Calculated properties

When MgAlGaHfO6 (R3) is calculated with r²SCAN, the lattice constant a is 5.079 Å, the lattice constant c is 13.54 Å, the density is 6.512 g/cm³ and the mean distance to the nearest neighbour is 1.930 Å.
When silver copper sulfide (Cmcm) is calculated with r²SCAN, the lattice constant a is 3.935 Å, the lattice constant b is 6.767 Å, the lattice constant c is 8.263 Å, the density is 6.143 g/cm³ and the mean distance to the nearest neighbour is 2.317 Å. Experiment gives it a = 4.06, b = 6.66, c = 7.99 Å (diffraction, on the paper's own axes) and a density of 6.194 g/cm³ (stromeyerite, X-ray density).
We ran r²SCAN on Ga₂Si₂O₇ (C2/m) (uniaxial strain ε = -1.2% along [001]) and found that its lattice constant a is 6.268 Å, its lattice constant b is 8.143 Å, its lattice constant c is 4.613 Å, its density is 4.481 g/cm³, its mean distance to the nearest neighbour is 1.675 Å and its shortest distance from Si to its first shell of neighbours is 1.586 Å.
We ran HSE06 on Cd₃Be₅S₄Se₄ (P3m1) (at 12 gigapascals) and found that its lattice constant a is 3.559 Å, its lattice constant c is 24.91 Å, its density is 5.023 g/cm³, its mean distance to the nearest neighbour is 2.171 Å, its shortest distance from Be to its first shell of neighbours is 1.993 Å and its longest distance from Be to its first shell of neighbours is 2.171 Å.